nickel monogermanide (NiGe) (C2/m) was studied in CHGNet 0.3.0 (machine-learned potential), where its volume equals 13.8 Å³/atom. Experimentally, NiGe (Pnma) has a volume of 13.40 Å³/atom (diffraction).
Pb$_3$ZnSe$_4$ (lead zinc selenide) (R$\bar{3}$m) was studied in PET-OMAD-S (machine-learned potential) (remark: without LO-TO splitting), where its highest zone-center phonon frequency equals 166 cm-1.
RhMnNi$_2$Se$_8$ (rhodium manganese nickel selenide) (C2/m) (at 2 GPa) was studied in GGA-PBEsol (remark: not the ground state), where its net magnetic moment equals 0.22 μB/atom.
Within LDA, post-perovskite Fe2O3 (Cmcm) is found to have a net magnetic moment of 1.43 μB/atom. As measured, Fe2O3 (phase not stated) has a saturation moment per atom of 0.48 μB (saturation moment at 0 K, printed per Fe atom, ferromagnetic form).
Within PET-OMat-S (machine-learned potential), intermetallic Co$_6$Cu$_2$FeNi (Amm2) is found to have a formation energy of 0.04 eV/atom.
intermetallic TmZnSn (P6$_3$/mmc) was studied in r²SCAN (remark: doubtful: the cells may be in different spin or electronic states, so their differences needn't come from the stated change), where its volume equals 23.0 Å³/atom.
Be$_2$Si$_2$PAs$_3$ (C2) was studied in GGA-PBEsol, where its onset of strong absorption (10 per μm) equals 2.684 eV, its reflectance at 589 nm equals 35.72 %, its refractive index at 589 nm equals 3.970, its extinction coefficient at 589 nm equals 0.053, its refractive index at 193 nm equals 1.407 and its extinction coefficient at 193 nm equals 2.844.
YCo2Si2 (I4/mmm) (at 10 GPa) was studied in OFR2, where its density of states within about 0.2 eV of the Fermi level equals 0.482 states/eV per atom.
MgTl$_2$CdF$_6$ (magnesium thallium cadmium fluoride) (P4/mmm) (at 12 GPa) was studied in GAM (remark: doubtful), where its hole mass (harmonic mean over directions) equals 1.641 m_e.
NaHTe (P4/nmm) was studied in r2SCAN+D4, where its mean electron effective mass equals 1.03 m_e.
MgGa$_2$SiO$_6$ (R3) was studied in GGA-PBEsol, where its hole mass (harmonic mean over directions) equals 1.802 m_e and its median energy of the optical transitions equals 10.83 eV.
Within WC, intermetallic Pt$_7$Al (Fm$\bar{3}$m) (at 4 GPa) (remark: doubtful) is found to have a density of states within about 0.2 eV of the Fermi level of 1.065 states/eV per atom.
Within EV93, C7H8S (P21) (+1.2% biaxial strain in the (010) plane) is found to have a mean electron effective mass of 1.77 m_e.
Pt$_5$S$_2$Se$_4$Te$_4$ (P3m1) was studied in r2SCAN+D3(BJ), where its volume equals 21.8 Å³/atom.
Ti2GaN (R-3m) was studied in GGA-PBEsol, where its computed band gap equals 0.00 eV.
Within GGA-PBEsol, Co7Sn (Fm-3m) (on the lattice of Rh7Sn) is found to have a net magnetic moment of 1.47 μB/atom.
Within PET-OMat-S (machine-learned potential), V3PtB4 (Pmmm) is found to have a formation energy of -0.70 eV/atom.
Within MACE-MPA-0 (machine-learned potential), intermetallic W$_6$PtRh (P4/mmm) is found to have a volume of 15.6 Å³/atom.
Within r²SCAN, MgPtNiIn (F-43m) (-1% uniaxial strain along [111]) is found to have a volume of 15.6 Å³/atom.
Within HSE, Li$_3$AgI$_4$ (lithium silver iodide) (Amm2) is found to have a formation energy of -1.19 eV/atom.
SnCl3Br (Pmn21) was studied in rev-vdW-DF2, where its mean electron effective mass equals 0.77 m_e.
calcium difluoride (CaF$_2$) (Fm$\bar{3}$m) (-1% uniaxial strain along [111]) was studied in WC, where its computed smallest direct gap equals 7.451 eV. In the lab, unstrained CaF2 (Fm-3m) shows a smallest direct gap of 12.1 eV (far-UV reflectance).
Within r²SCAN, Cu6SiGe (Pmm2) (-2% uniaxial strain along [100]) is found to have a reflectance at 589 nm of 44.80 %, a refractive index at 589 nm of 2.772, an extinction coefficient at 589 nm of 2.421, a refractive index at 193 nm of 1.502 and an extinction coefficient at 193 nm of 2.005.
Within r2SCAN+rVV10, zirconium(IV) telluride (ZrTe$_2$) (P6$_3$mc) is found to have a density of states within about 0.2 eV of the Fermi level of 0.252 states/eV per atom.
Within v2-sregTM, intermetallic Rh$_5$Al$_3$ (Cmmm) is found to have a computed band gap of 0.00 eV.
YGaCO (P6$_3$mc) was studied in GGA-PBEsol, where its volume equals 13.5 Å³/atom.
silver aluminum disulfide (AgAlS$_2$) (Aem2) was studied in GGA-PBEsol, where its volume equals 20.8 Å³/atom. Experiment gives AgAlS2 (P3m1) a volume of 18.14 Å³/atom (diffraction).
K$_2$PdO$_2$ (potassium palladium oxide) (Cmc2$_1$) was studied in GGA-PBEsol (remark: doubtful), where its mean electron effective mass equals 2.02 m_e.
Within LDA+U, MnIn$_2$S$_2$Se$_2$ (C2) (spins up-up-down) is found to have a largest spin moment on one atom of 4.212 μB and an energy relative to the parallel start of -3.664 meV per Mn atom.
Hf2InO (P63/mmc) was studied in HSE, where its computed band gap equals 0.00 eV.
intermetallic Mg$_2$PdAl (P4/mmm) (-1.2% uniaxial strain along [100]) was studied in EAM (force field), where its volume equals 18.5 Å³/atom.
intermetallic CrAl$_3$ (I4/mmm) was studied in HSE, where its volume equals 15.3 Å³/atom.